{"formula": "gamma′-Ni3Ti", "lab value": "Ni3Ti (P63/mmc): formation enthalpy -140.16 kJ/mol (298 K)", "xc": "DFT-LDA", "enthalpy of formation [eV/atom]": -0.53}
{"formula": "trigonal CaInP", "sg": "P3m1, #156", "xc": "PET-OMAD-S (machine-learned potential)", "enthalpy of formation [eV/atom]": -0.68}
{"formula": "trigonal Hg6S3Se2Te", "sg": "P31m, #157", "xc": "DFT (PBEsol)", "enthalpy of formation [eV/atom]": -0.17}
{"formula": "rhombohedral CdS2Sn", "sg": "R-3m, #166", "xc": "DFT (r2SCAN)", "enthalpy of formation [eV/atom]": -0.57}
{"formula": "trigonal Cd3Ir2", "sg": "P-3m1, #164", "xc": "RPA@r2SCAN", "enthalpy of formation [eV/atom]": 0.20}
{"formula": "tetragonal ordered Hf0.5Zr0.5WGe", "sg": "I4mm, #107", "xc": "optB88-vdW", "remark": "doubtful: it includes the strain energy of another functional's geometry", "enthalpy of formation [eV/atom]": -0.38}
{"formula": "orthorhombic AgTeTl", "sg": "Pnma, #62", "lab value": "formation enthalpy -63.59 kJ/mol (298 K, EMF)", "xc": "MACE-MPA-0 (machine-learned potential)", "enthalpy of formation [eV/atom]": -0.24}
{"formula": "monoclinic As2SSe2", "sg": "C2/m, #12", "xc": "r2SCAN+D3(BJ)", "enthalpy of formation [eV/atom]": -0.14}
{"formula": "orthorhombic O4SiSr2", "sg": "Fddd, #70", "lab value": "O4SiSr2 (phase not stated): formation enthalpy -2305 kJ/mol, or -3.413 eV/atom", "xc": "MS0", "enthalpy of formation [eV/atom]": -3.17}
{"formula": "Hg2AsI2", "sg": "P-1", "xc": "DFT-LDA", "enthalpy of formation [eV/atom]": -0.38}
{"formula": "HfTiMoCu", "sg": "F-43m", "xc": "AM05", "enthalpy of formation [eV/atom]": -0.08}
{"formula": "CuSnP2", "sg": "I-42d", "xc": "PET-MAD-S 1.6 (machine-learned potential)", "enthalpy of formation [eV/atom]": -0.02}